Calculated properties

DFT-r2SCAN gives Ti3C2 [C2/m] a volume of 12 Å³ per atom. r2SCAN+rVV10 gives orthorhombic Al2ZnGeN4 [Pmn21] a volume of 11 Å³ per atom. r2SCAN+rVV10 predicts that trigonal RhIn36Te17Se18 [P3m1] has a volume of 32 Å³ per atom. DFT-r2SCAN gives orthorhombic Cu2La3Si3 [Cmcm] a volume of 23 Å³ per atom. r2SCAN+rVV10 predicts that cubic calcium dodecaboride (CaB12) [Fm-3m] has a volume of 8 Å³ per atom. DFT-HSE06 predicts that monoclinic TaInSr2O6 [P21/c] has a volume of 13 Å³ per atom. Measurements on it find a volume of 13.35 Å³/atom (diffraction). DFT-HSE06 predicts that orthorhombic Ta2CaO4 [Pbcm] has a volume of 12 Å³ per atom. DFT-r2SCAN predicts that RuCuBe2 [P4/mmm] has a volume of 10 Å³ per atom. r2SCAN+rVV10 gives orthorhombic AuNa2CsS2 [Pnnm] a volume of 30 Å³ per atom. DFT-r2SCAN gives orthorhombic ZnPd2 [Pnma] a volume of 14 Å³ per atom. DFT-r2SCAN gives Cs3ErTe3 [C2/m] a volume of 54 Å³ per atom. r2SCAN+U gives Ba5Ca4Y4Mn4O21 [I4/m] a volume of 14 Å³ per atom.